First-principles data

Task: estimate the RS-DDH result for Na2Li2CaP2 (R-3m, No. 166) (-2.4% axial strain along [1-100] at fixed cross-section).
Answer: theoretical VBM–CBM gap 2.0 eV

Task: estimate the B1WC result for SiO2 (C2221, No. 20).
Answer: theoretical VBM–CBM gap 7.4 eV
As measured, SiO2 (quartz, P3121) has a band gap of 9.0 eV (approximate).

Q: What does WC give for ScGaAl2N4 (P-42m, No. 111)?
A: The theoretical VBM–CBM gap is 2.9 eV.

Task: estimate the HSE12 result for Mg4Cu2SnGe (P-6m2, No. 187).
Answer: theoretical VBM–CBM gap 0.0 eV

Q: What does HSE06 give for RbC2O2 (C2/m, No. 12) (using the CsC2O2 cell parameters)?
A: The theoretical VBM–CBM gap is 4.3 eV.

Q: What does PBEsol give for Pt3SeS5 (P3m1)?
A: The theoretical VBM–CBM gap is 0.3 eV.

Task: estimate the HISS result for MoVSe4 (P-6m2) (remark: doubtful: the gap is so narrow that the bands may be crossed or inverted).
Answer: theoretical VBM–CBM gap 0.1 eV

Task: estimate the PBEsol+D3(BJ) result for TeSe2 (R-3m, No. 166).
Answer: theoretical VBM–CBM gap 0.0 eV

Q: What does HSE12 give for Cs2TeF4Br2 (I4/mmm, No. 139)?
A: The theoretical VBM–CBM gap is 3.7 eV.

Q: What does HSE06 give for calcite (CaCO3) (+1.5% equibiaxial strain in (10-10))?
A: The theoretical VBM–CBM gap is 7.0 eV.

Q: What does HSE06 give for Ge5SSeTe3 (Cm, No. 8) ((001) in-plane biaxial strain of +2%, no out-of-plane cell relaxation)?
A: The theoretical VBM–CBM gap is 0.8 eV.

Q: What does mTASK give for GaAlO3 (P21/m, No. 11)?
A: The theoretical VBM–CBM gap is 5.8 eV.
Experiment gives GaAlO3 (alloy, R-3c) a band gap of 6.45 eV (film, XPS energy-loss onset).